[PBEsol] fluorite-type CoSi₂, neutral silicon-on-cobalt antisite (SiCo), 24-atom host supercell, Si-rich regime: energy of formation = 0.6 eV
[revPBE] Ba2BiTaO6 in Pm, neutral H interstitial, 30-atom cell (remark: doubtful: the moment doesn't fit the electron count, so bands are partly filled on this k-mesh): net magnetic moment of the simulation cell (spin only) = 0.667 Bohr magnetons, largest single-site spin moment (m_max) = 0.154 Bohr magnetons
[r2SCAN] Ag2Ti2SiGe in Pmn21, neutral Ti-on-Ag antisite (next to 2 Ag, 3 Ge, 1 Si and 6 Ti), 24-atom cell: mean outward NN displacement Δr around the defect = -0.033 Å, maximum atomic displacement in the host lattice = 0.091 Å
[PBE+D3(BJ)] ordered Sb₂Se₀.₅Te₂.₅ in P2/m, no. 10, 2D sheet, layer number N = 1: average nearest-neighbor distance = 2.993 Å, distance between the outermost atomic planes = 7.413 Å, lattice constant a = 4.197 Å, unit-cell parameter b = 7.270 Å
[PBE+D3] Al4BiAs2Sb in R3m, (11-20) surface, 4.3 Å film (remark: doubtful: it includes the strain energy of another functional's geometry): E_surf = 0.6 J/m^2
[PBE] C15 CaPd2 in Fd-3m, Hf substituting for Ca, 25% Hf: density of states N(E) averaged over approximately E_F ± 0.4 eV = 0.518 states/eV per atom
[HSE06@PBE] ordered ZnSe₀.₅Te₀.₅ in R3m, no. 160: computed E_g (direct) = 1.400 eV; vs measured: ZnSe0.5Te0.5 (alloy, F-43m): band gap 2.3 eV
[PET-OMat-S (machine-learned potential)] W₃GeSi₅ in Fmm2, no. 42: E_form = -0.2 eV/atom
[WC] NiCu₂, (010)-cut slab, about 11 Å thick, with silver in place of the outermost copper: density of states N(E) averaged over approximately E_F ± 0.2 eV = 0.744 states/eV per atom, spin polarisation near the Fermi level = -25.20 %
[PBE] ScGaS₃, neutral scandium-on-gallium antisite (ScGa) in a sheet, 35-atom simulation cell (remark: doubtful): ionization potential = 7.1 eV
[SevenNet-l3i5 (machine-learned potential)] YGaO₃ in R-3c, no. 167: frequency of the highest optical mode at Γ in the computed cell = 679.6 cm^-1
[PBE+D3(BJ)] ZnS(0 0 1) in P4₂/mnm, no. 136, 7.6 Å thick: ionization potential = 6.2 eV; vs measured: ZnS (phase not stated): ionisation energy 7.5 eV
[PBE] 2H delafossite CuAlO₂, with -2.4% equibiaxial strain applied parallel to (0001): lattice constant a = 2.813 Å, unit-cell parameter c = 11.48 Å; vs measured: unstrained CuAlO2 (delafossite, 2H, P63/mmc): a = 2.863, c = 11.314 Å
[LDA] tetragonal GeO₂(1 0 1), 9.7 Å thick: computed band gap E_g = 1.3 eV; vs measured: bulk GeO2 (rutile, P42/mnm): band gap 4.68 eV
[PBE] rock-salt PbSe in Fm-3m, no. 225: G_Hill = 27.22 GPa, Young's modulus (Voigt–Reuss–Hill average) = 68.38 GPa, stiffness matrix element C11 = 115.4 GPa, stiffness matrix element C12 = 12.34 GPa, stiffness matrix element C44 = 17.23 GPa, Poisson's ratio (Voigt–Reuss–Hill average) = 0.256; vs measured: shear modulus 25.3 GPa (300 K, from measured sound speeds, ultrasonic pulse-echo), Young's modulus 65.2 GPa (300 K, from measured sound speeds, ultrasonic pulse-echo), C11 124 GPa (cubic), C12 19 GPa (cubic), C44 15.91 GPa (298 K), Poisson's ratio 0.291 (isotropic average of measured elastic constants)
[PBE] rock-salt HfN in Fm-3m, (001) surface, 6.8 Å film: density of states N(E) averaged over approximately E_F ± 0.2 eV = 0.329 states/eV per atom
[PBE+D3] ordered GaTe₀.₅Se₀.₅ in P6₃mc, no. 186: m_e* = 0.12 m₀
[PBE+D3(BJ)] ordered SnS₁.₅Te₀.₅ in P3m1, no. 156, bismuth substituting for tellurium (BiTe), 1 in every 4 substituted: substitution energy E_sub = -0.1 eV
[r2SCAN] inverse Heusler Mn2RuSi in F-43m, (110) surface, 8.1 Å film: total magnetic moment per atom = 1.7 Bohr magnetons per atom
[PBE] La₄S₅O(0 1 0) in Cm, no. 8, 4.3 Å thick: average nearest-neighbor distance = 2.574 Å, height difference between the highest and lowest nuclei in the film = 3.851 Å, minimum nearest-neighbour distance = 2.193 Å
[PW91] ScIn₂AlO₆ in R3, no. 146, neutral aluminum-on-scandium antisite (AlSc), 40-atom supercell, elemental reference states (remark: doubtful: it includes the strain energy of another functional's geometry): energy of formation = 1.3 eV
[revPBE] SnMoSe₂S₂ in Pm, no. 6: density of states N(E) averaged over approximately E_F ± 0.4 eV = 0.308 states/eV per atom
[revPBE+D3(BJ)] ordered Cd₀.₅Zn₀.₅Se(11-20) in R3m, no. 160, 8.4 Å thick: computed E_g (direct) = 1.706 eV; vs measured: bulk Cd0.5Zn0.5Se (alloy, F-43m): band gap 2.1 eV (experimental value quoted from Adachi's 2009 compilation)
[LDA] AlAs (remark: doubtful: it includes the strain energy of another functional's geometry): E_form = -0.5 eV/atom; vs measured: formation enthalpy -116.3 kJ/mol (cubic, 298 K)
[PBE+SOC] rock-salt LaTe in Fm-3m, (001) surface, 9.7 Å film: density of states N(E) averaged over approximately E_F ± 0.2 eV = 0.626 states/eV per atom
[PBE+D3(BJ)] NbS₂ in R-3m, no. 166, 2D sheet, layer number N = 1: average nearest-neighbor distance = 2.471 Å, distance between the outermost atomic planes = 3.099 Å, lattice constant a = 3.335 Å
[WC] Ga2Al2As3P in Pm: E_form = -0.4 eV/atom
[SevenNet-l3i5+D3(BJ) (machine-learned potential)] ordered Mg₀.₅Zn₀.₅O in Cm, no. 8, indium substituting for zinc (InZn) (site 2 of 3), 1 in every 9 substituted: substitution energy E_sub = 0.6 eV
[PBE+D3(BJ)] poitevinite (H₂CuSO₅), 2D sheet, layer number N = 1: ionization potential = 6.9 eV
[revPBE] tetragonal YOCl: computed E_g (direct) = 5.221 eV
[r2SCAN] InGa5AsSb5 in Cm: Ga₆AsSb₅–In₆AsSb₅ mixing energy (Cm endmembers as reference) = 9.819 meV/atom
[PBEsol] C, P substituting for C in a sheet, 2.08% P (remark: doubtful): electron work function = 4.3 eV